Computed values

Crystal  Symmetry  System  Functional  Remark  Result  experiment
WSnMo2Te8 (tungsten tin molybdenum telluride)  P3m1  -  rev-vdW-DF2  -  electronic DOS in a window of about ±0.4 eV centered on the Fermi energy 0.241 states/eV per atom  -
CdZnS2 (cadmium zinc sulfide)  P3m1  -  PBEsol  without LO-TO splitting  highest optical phonon frequency at Γ 335 cm-1  -
LaRu2Ge2  I4/mmm  at 8 GPa  PBE  -  electronic DOS in a window of about ±0.2 eV centered on the Fermi energy 0.457 states/eV per atom  -
GaInSc2Cd2O8  C2/m  -  PBE  -  length of lattice vector a 10.99 Å; b-axis length 6.427 Å; c-axis lattice parameter 6.399 Å; ρ 5.577 g/cc; average nearest-neighbor distance ⟨d_NN⟩ 2.106 Å; β angle of the conventional unit cell 124.2 deg  -
ZrNbSi2 (zirconium niobium silicide)  Pmc2_1  -  PBEsol  -  electronic DOS in a window of about ±0.2 eV centered on the Fermi energy 0.462 states/eV per atom  -
Sr2ZrHfO6 (strontium zirconium hafnium oxide)  Amm2  at p = 2 GPa  PBEsol  -  conduction-band effective mass 0.56 m₀  -
Ge3Si3N8  C2  uniaxial [001] strain of -1.5%  PBEsol  -  strain energy per atom 1.459 meV/atom; longitudinal stress in uniaxial tension (+) or compression (−) -2.778 GPa  -
Al-Cu compound Al2Cu  P-3m1  -  PET-OMat-S (machine-learned potential)  -  heat of formation -0.11 eV atom⁻¹  Al2Cu (θ, I4/mcm): formation enthalpy = -40.2 kJ/mol
Sr-Ta-Ir-Ga compound Sr2Ta2Ir4Ga  C2/m  lattice fixed to that of Sr2Zr2Ir4Ga  PBE  -  average nearest-neighbor distance ⟨d_NN⟩ 2.713 Å; mean Ta-site bond distance (CN = 5) 2.660 Å  -
Nb-Co compound NbCo2  Fd-3m  -  PBEsol  -  ν_VRH 0.286; v_L (polycrystal) 6.748 km s⁻¹; polycrystalline transverse sound velocity 3.697 km s⁻¹; θ_D from the mean sound velocity 532.6 K  Debye temperature = 495 K (MgCu2 type, calorimetric, extrapolated to 0 K)
Mn3Nb3Li4Te2O16  Cm  uniaxial [010] strain of -2.4%  PET-OMat-S (machine-learned potential)  not the ground state  strain energy per atom 3.267 meV/atom; longitudinal stress in uniaxial tension (+) or compression (−) -3.475 GPa  -
cubic BAs  -  -  GW (G₀W₀@PBE)  -  calculated bandgap energy 1.78 eV  band gap = 1.83 eV (zincblende, single crystal, UV-Vis transmission)